Simulation summary

Within r2SCAN+SOC, Rh2Pt4In7Sn in Pm (+1.6% uniaxial strain along [100], other dimensions held) is found to have a density of electronic states g(E) within roughly 0.4 eV on either side of the Fermi level of 0.488 states/eV per atom.

Within MACE-MPA-0 (machine-learned potential), Tl2CdGeO4 in I-4, No. 82 is found to have a volume per atom of 19 Å3/atom.

Within r2SCAN+D3(BJ), tin diselenide (SnSe2) in P63/mmc, No. 194 is found to have a density ρ of 6.151 g/cm^3, an average distance from each atom to its closest neighbor of 2.779 angstrom, a cell length a of 3.796 angstrom, a c of 11.97 angstrom and a shortest Sn–X distance (X any atom) of 2.779 angstrom. As measured, SnSe2 (trigonal, P-3m1) has a density of 6.01 g/cm³.

Within MACE-MPA-0 (machine-learned potential), ThSi2-type barium digermanide is found to have an incompressibility of 47 GPa.

FeAlSi2 in Cmcm, No. 63 was studied in PBEsol, where its volume per atom equals 13 Å3/atom.

Within PBEsol+D3(BJ), C12H8AgN5O3 in C2, No. 5 is found to have an effective mass of electrons of 2.60 m0.

Within LDA, Mg4ZrAg5 in P4/mmm, No. 123 is found to have a density of electronic states g(E) within roughly 0.2 eV on either side of the Fermi level of 0.457 states/eV per atom.

LaAgInGa2 in Imm2, No. 44 was studied in r2SCAN, where its density of electronic states g(E) within roughly 0.2 eV on either side of the Fermi level equals 0.244 states/eV per atom.

Within PBEsol, YScGe2O7 in C2, No. 5 is found to have an effective mass of electrons of 0.47 m0.

Within HSE06+D3(BJ), C2HgN2Se2 in P21/c, No. 14 is found to have a directional harmonic mean hole mass ⟨1/mh*⟩⁻¹ of 1.140 m0.

ScZrCoZn in P4mm was studied in MS1 (remark: doubtful: it includes the strain energy of another functional's geometry), where its ΔEf equals -0.4 eV atom⁻¹.

Within PBEsol, Ti8AgPdZn2 in I4/mmm, No. 139 (uniaxially strained by +1% along [001]) is found to have a density of electronic states g(E) within roughly 0.4 eV on either side of the Fermi level of 0.790 states/eV per atom, a strain energy of 0.198 meV per atom and a tension-positive uniaxial stress of 0.511 GPa.

GaAlN2 in Cm, No. 8 (under biaxial strain of -0.75% in the (100) plane) was studied in r2SCAN, where its cell length a equals 11.56 angstrom, its lattice parameter b equals 3.123 angstrom, its c equals 5.404 angstrom, its density ρ equals 4.800 g/cm^3, its average distance from each atom to its closest neighbor equals 1.894 angstrom and its distance from aluminum to the closest atom in its first coordination shell equals 1.873 angstrom.

Within LDA, MgCdSe2 in I-42d is found to have a volume per atom of 26 Å3/atom.

WV4 in I4/m was studied in r2SCAN, where its volume per atom equals 14 Å3/atom.

Within PBEsol, 1:2 ordered perovskite barium magnesium tantalate is found to have an effective mass of electrons of 0.68 m0.

Within PBEsol, TaNb4Ru5 in P2/m, No. 10 (uniaxially strained by +0.8% along [001]) is found to have a volume per atom of 16 Å3/atom.

selenium (Se) in Cmme, No. 67 (at 3 GPa) was studied in optB88-vdW, where its density of electronic states g(E) within roughly 0.4 eV on either side of the Fermi level equals 0.300 states/eV per atom.

Within MACE-MPA-0 (machine-learned potential), TaV2 Laves phase in Fd-3m, No. 227 is found to have a volume per atom of 15 Å3/atom. Measurements on TaV2 (Fd-3m) find a volume of 15.29 Å³/atom (diffraction).

Within PBEsol, Ba2Pd6GeAs in R-3m is found to have a theoretical energy band gap of 0.0 eV.

Sc3Co2Ag3 in P-62m, No. 189 was studied in MS-PBEl, where its volume per atom equals 17 Å3/atom.

Within WC, LiCd2GaTe4 in I-42m (remark: doubtful: it includes the strain energy of another functional's geometry) is found to have a ΔEf of -0.5 eV atom⁻¹.

Cs2Eu2PAs in P4mm, No. 99 was studied in r2SCAN, where its total magnetic moment per atom equals 2.3 μB/atom.

Sr2CoGe in R3m, No. 160 (uniaxial ε_[0001] = +2%, ε⊥ = 0) was studied in SG4, where its density of electronic states g(E) within roughly 0.2 eV on either side of the Fermi level equals 1.027 states/eV per atom, its strain energy equals 1.197 meV per atom and its tension-positive uniaxial stress equals 0.717 GPa.